Compound & Symmetry & System & measured & Functional & Result \\
\hline
Se & Pm-3m, no. 221 & (001) biaxial strain, ε = +2.4% & - & DFT-PBE & average DOS within approximately ±0.2 eV of the Fermi level 0.535 states/eV per atom; direction-averaged in-plane stress σ_ip (positive for tension) 3.072 GPa \\
elpasolite Cs2LiLaCl6 & - & at 2 GPa & Cs2LiLaCl6 (elpasolite (cubic K2NaAlF6 type), Fm-3m) at ambient pressure: a = 10.724 Å (powder X-ray diffraction); Cs2LiLaCl6 (elpasolite, Fm-3m): density 3.3 g/cm³ (single crystal, Ce-doped) & DFT-PBE & lattice constant a 10.54 angstrom; density ρ 3.545 g/cm3; ⟨d_NN⟩ 2.786 angstrom; minimum first-shell distance around La 2.746 angstrom; distance from lanthanum to the furthest atom in its first coordination sphere 2.746 angstrom; change in cell volume -8.338 % \\
HfSi5N8 & I-4, no. 82 & uniaxial strain ∥ [001]: +0.8% & - & DFT-PBEsol & computed direct band gap 3.388 eV \\
NiMn & Amm2, no. 38 & at 5 GPa & NiMn (P4/mmm) at ambient pressure: volume 11.89 Å³/atom (diffraction) & rev-vdW-DF2 & atomic volume 11 Å³/atom \\